Calculated properties

[HSE06+D3(BJ)] HfZrSnS₆ [#149] (remark: without LO-TO splitting): highest optical phonon frequency at Γ = 347 cm⁻¹
[r²SCAN+D3(BJ)-ATM] Fr₂CsH₃ [#139] (remark: without LO-TO splitting): highest optical phonon frequency at Γ = 601 cm⁻¹
[Stillinger-Weber (force field)] Cd₂HgZn₃Te₆ [#156] (remark: without LO-TO splitting): highest optical phonon frequency at Γ = 268 cm⁻¹
[AM05] SbSO [I4/mmm], +2% uniaxial strain along [110] (remark: without LO-TO splitting): highest optical phonon frequency at Γ = 504 cm⁻¹
[r2SCAN] aluminium tetraoxycarbide [#36], uniaxial strain ε = +1% along [010] (remark: without LO-TO splitting): highest optical phonon frequency at Γ = 915 cm⁻¹
[PBEsol] VRh2Ag [Ama2] (remark: without LO-TO splitting): highest optical phonon frequency at Γ = 257 cm⁻¹
[PET-MAD-S 1.6 (machine-learned potential)] Sc₂TaNbGe₂ [#115] (remark: without LO-TO splitting): highest optical phonon frequency at Γ = 229 cm⁻¹
[PBEsol] ScB₃N₄ [#215] (remark: without LO-TO splitting): highest optical phonon frequency at Γ = 1004 cm⁻¹
[PBEsol] Sr₃Sc₂O₆ [#139], under biaxial strain of +2.4% in the (001) plane (remark: without LO-TO splitting): highest optical phonon frequency at Γ = 690 cm⁻¹
[PBEsol] CsRb2Ir3S6 [Cm] (remark: without LO-TO splitting): highest optical phonon frequency at Γ = 375 cm⁻¹
[PET-OMat-S (machine-learned potential)] In2Al2PSb3 [R3m], -3% biaxial strain in the (0001) plane, other dimensions held (remark: without LO-TO splitting): highest optical phonon frequency at Γ = 419 cm⁻¹
[r2SCAN] zirconium(IV) oxide [#137], strained +1.5% in shear between [100] and [001] (remark: without LO-TO splitting): highest optical phonon frequency at Γ = 648 cm⁻¹ [expt.: unstrained ZrO2 (tetragonal, P42/nmc): highest zone-centre phonon 648 cm⁻¹ (powder, Raman spectroscopy)]
[PET-MAD-S 1.6 (machine-learned potential)] KMg₄Sb₃ [#166] (remark: without LO-TO splitting): highest optical phonon frequency at Γ = 307 cm⁻¹
[PET-OMat-S (machine-learned potential)] Ag₃Al₅ [#99] (remark: without LO-TO splitting): highest optical phonon frequency at Γ = 301 cm⁻¹
[MACE-MPA-0 (machine-learned potential)] La₂NiCu [#38], lattice fixed to that of La₂PdCu (remark: without LO-TO splitting): highest optical phonon frequency at Γ = 124 cm⁻¹
[PET-OMAD-S (machine-learned potential)] Hg₃CdS₂Se₂ [#35], lattice fixed to that of Hg₃ZnS₂Se₂ (remark: without LO-TO splitting): highest optical phonon frequency at Γ = 288 cm⁻¹